Computed values

Calculations on Sc3RuAg2 [P4/mmm, tetragonal] (+1% uniaxial strain parallel to [001]) with HSE06 hybrid DFT yield a near-Fermi-level density of states (DOS, window half-width ≈ 0.2 eV) of 0.516 states/eV per atom, a strain energy per atom of 0.489 meV/atom and an axial stress under uniaxial loading (tensile positive) of 1.003 GPa.
Calculations on Sc3In3Sn2GeAl3 [P-1] with HISS yield a near-Fermi-level density of states (DOS, window half-width ≈ 0.4 eV) of 0.327 states/eV per atom and a ΔE_mix vs. Pmmm ScInSnAl and Pmmm ScInGeAl of 4.709 meV/atom.
Calculations on LuCuSi [P6_3mc, hexagonal] (ε_biax = +3% in the (0001) plane, all other strains zero) with DFT (PBEsol) yield a lowest Γ-point phonon frequency excluding acoustic modes (imaginary reported as negative) of 95.42 cm⁻¹.
Calculations on CaSn2 [P-3m1, trigonal] (+1.5% uniaxial strain parallel to [11-20]) with optPBE-vdW yield a V/N of 31 Å^3/atom.
With DFT (PBEsol), we obtain for HfTaW4C4 [P2/m, monoclinic] a calculated band gap E_g of 0.0 eV.
Calculations on ordered Ta0.5Nb0.5W0.5Mo0.5 [F-43m, cubic] with PET-OMAD-S (machine-learned potential) yield an arithmetic mean of the Voigt and Reuss shear moduli of 57.34 GPa, a Young's modulus E in the Hill approximation of 158.1 GPa, a C11 of 310.4 GPa, a C12 of 169.8 GPa, a C44 of 50.04 GPa and a Poisson's ratio (Voigt–Reuss–Hill average) of 0.378. As measured, Ta0.5Nb0.5W0.5Mo0.5 (alloy, Im-3m) has a Young's modulus of 220 GPa (296 K, static compression test).
Calculations on Ca2CuB [R3m, rhombohedral] with mBEEF (remark: doubtful: it includes the strain energy of another functional's geometry) yield a ΔH_f of 0.1 eV/atom.
Calculations on Mn4InAl [Cmmm] with r2SCAN meta-GGA yield a mass density of 7.949 g/cm^3, a mean nearest-neighbor separation of 2.432 Å, a lattice constant a of 3.921 Å, a lattice parameter b of 9.839 Å, a c-axis lattice parameter of 3.916 Å and a mean bond length between the In site and its 14 nearest neighbours of 2.771 Å.
Calculations on ordered Si0.5Ge0.5 [P3m1, trigonal] (at 4.5 GPa) with B3LYP yield a calculated direct gap E_g,dir of 1.924 eV.
Calculations on Cu2HgBrCl2I [P1, triclinic] (ε_biax = +1.6% in the (001) plane, all other strains zero) with DFT (PBEsol) yield a lowest Γ-point phonon frequency excluding acoustic modes (imaginary reported as negative) of 30.06 cm⁻¹.
With DFT-LDA, we obtain for ScAl2Si2 [P-3m1, trigonal] a ΔH_f of -0.3 eV/atom.
With DFT (PBEsol), we obtain for K2HfNbO6 [Fm-3m, cubic] a V/N of 13 Å^3/atom.
Calculations on ScAl3Ga2N6 [P3m1, trigonal] with MACE-MPA-0+D3(BJ) (machine-learned potential) yield a V/N of 11 Å^3/atom.
With DFT-LDA, we obtain for MgPbP2 [I-42d, tetragonal] (remark: without LO-TO splitting) a highest Γ-point phonon frequency of 364 cm⁻¹.
Calculations on ordered In0.25Ga0.75Sb [Pm, monoclinic] with MACE-MPA-0+D3(BJ) (machine-learned potential) yield a bulk elastic modulus of 52 GPa.
Calculations on Sc4La3BiO12 [P1, triclinic] with DFT (PBEsol) yield a bulk elastic modulus of 131 GPa.